First-principles data

| crystal | space group | system | method | result | experimental value |
|---|---|---|---|---|---|
| GeSi2As4 | I-42m | at 300 K | r2SCAN | lattice thermal conductivity (a) 16 W/(m K); lattice thermal conductivity (b) 16 W/(m K); lattice thermal conductivity (c) 14 W/(m K) | - |
| mercury dibromide | P-3m1, No. 164 | n-type carriers | HSE06 + SOC | Seebeck coefficient at 600 K (doping 1e+18 per cm³) -411 μV/K; Seebeck coefficient at 600 K (doping 1e+19 per cm³) -220 μV/K; Seebeck coefficient at 600 K (doping 1e+20 per cm³) -75 μV/K | - |
| CaZn2N2 | P-3m1 | - | r2SCAN | rms displacement at 298 K (Ca, c) 0.078 Å; rms displacement at 298 K (Ca, perpendicular to c) 0.071 Å; rms displacement at 298 K (Zn, c) 0.078 Å; rms displacement at 298 K (Zn, perpendicular to c) 0.076 Å; rms displacement at 298 K (N, c) 0.080 Å; rms displacement at 298 K (N, perpendicular to c) 0.068 Å | - |
| scotlandite (lead sulphite) | - | - | r2SCAN | electron Frohlich coupling 3.74; electron polaron binding 142 meV; electron polaron mass 1.9 m_e; hole Frohlich coupling 6.74; mean longitudinal polar phonon 36 meV | - |
| Cr(SO4)F | P-1, No. 2 | at 600 kelvin | r²SCAN+U | lattice thermal conductivity 2.7 W/(m K); isotopically pure lattice thermal conductivity 2.7 W/(m K); lattice thermal conductivity in 100 nm grains 2.4 W/(m K); lattice thermal diffusivity 0.90 mm²/s; isochoric heat capacity 3.05 MJ/(m³ K); heat capacity weighted anharmonic linewidth percent of frequency 4.3 | - |
| ZnAu2F8 | P21/c, No. 14 | n-type carriers | r²SCAN + SOC | Seebeck coefficient at 600 K (doping 1e+18 per cm³) -746 μV/K; Seebeck coefficient at 600 K (doping 1e+19 per cm³) -547 μV/K; Seebeck coefficient at 600 K (doping 1e+20 per cm³) -350 μV/K; Seebeck coefficient at 600 K (doping 1e+21 per cm³) -156 μV/K | - |
| K4BaV2S8 | Ibam | - | r²SCAN+rVV10 | rms displacement along one axis at 0 K (K) 0.070 Å; rms displacement along one axis at 0 K (Ba) 0.041 Å; rms displacement along one axis at 0 K (V) 0.045 Å; rms displacement along one axis at 0 K (S) 0.063 Å | - |
| alpha-magnesium pyrovanadate | - | - | r2SCAN | static dielectric constant 8 | Mg2V2O7 (P-1): static permittivity = 10.5 (polycrystal, microwave dielectric measurement) |
| ScWMoO6 | P-31c, No. 163 | at 300 kelvin | r²SCAN+U | lattice thermal conductivity (a) 12 W/(m K); lattice thermal conductivity (b) 12 W/(m K); lattice thermal conductivity (c) 11 W/(m K) | - |
| Na2CdSnS4 | I-4, No. 82 | - | HSE06 | electronic permittivity 4.11; refractive index 2.03; birefringence 0.012; reflectance below the gap 0.115; electronic polarisability 25.1 Å³ per formula unit | - |
| RhTiF6 | P-1, No. 2 | - | r²SCAN+U and HSE06 | electronic permittivity 3.00; ionic permittivity 4.06; refractive index 1.73; birefringence 0.070; reflectance below the gap 0.072; electronic polarisability 10.1 Å³ per formula unit | - |
| MnHC2O3 | P21/c, No. 14 | - | r2SCAN | vibrational free energy (50 K) 133 meV/atom; vibrational free energy (100 K) 131 meV/atom; vibrational free energy (200 K) 124 meV/atom; vibrational free energy (298 K) 110 meV/atom; vibrational free energy (600 K) 42 meV/atom; vibrational free energy (1000 K) -96 meV/atom | - |